DFT (PBE) predicts that bcc W has a volume of 16.2 Å³/atom. As measured, it has a volume of 15.85 Å³/atom (298 K, diffraction).

MACE-MPA-0+D3(BJ) (machine-learned potential) predicts that o-HfO2 (Pca21, #29) has a volume of 11.1 Å³/atom. When HfO2 (P21/c) is measured, the volume is 11.53 Å³/atom (diffraction).

DFT (LDA) gives 27R-SiC (+2% uniaxial deformation along [1-100], cell otherwise fixed) a mean electron mass of 0.38 m_e. As measured, unstrained SiC (α, wurtzite, P63mc) has an electron mass of 0.6 m_e.

PET-OMAD-S (machine-learned potential) predicts that ordered W0.5Mo0.5S3 (Pmma, #51) (remark: doubtful: it relaxed to a cell whose proportions differ from the given one's by over 8%) has a lowest optical phonon at the zone centre (negative if imaginary) of -94.76 cm⁻¹.

PBE0@PBE predicts that Ga2AlAs3 (P3m1, #156) has a calculated smallest direct gap of 2.170 eV.

GFN1-xTB (tight binding) gives ordered Ga0.75Al0.25N (Pm, #6) an elastic Debye temperature of 468.1 K.

DFT (PBE) gives PbTiO2S (P4/mmm) a lattice constant a of 3.968 Å, a lattice constant c of 4.993 Å, a density of 6.742 g/cm³ and a mean distance to the nearest neighbour of 2.251 Å.

DFT (r2SCAN) predicts that ordered Zn0.5Cd0.5S0.5Se0.5 (Pm, #6) (+2% [010] uniaxial strain) has a mean electron mass of 0.14 m_e.

PBE+D3(BJ) gives ordered ZnSe0.8Te0.2 (I-4m2, #119) (-2% equibiaxial strain in (100)) an energy relative to the unstrained cell of 6.760 meV/atom and a mean in-plane stress, positive in tension of -2.262 GPa.

DFT (PBE) gives NiTi (P21/m, #11) (-1.5% equibiaxial strain in (010)) a volume of 13.6 Å³/atom. When unstrained NiTi (P21/m) is measured, the volume is 13.69 Å³/atom (diffraction).

DFT (r2SCAN) gives ordered Hf0.5Zr0.5 (P-6m2, #187) (+3% equibiaxial strain in (0001)) a density of states within about 0.2 eV of the Fermi level of 0.735 states/eV per atom and a mean Fermi velocity of 3.902 10⁵ m/s.

HSE06@PBE gives ZrOSe (P-4m2, #115) a calculated band gap of 1.90 eV.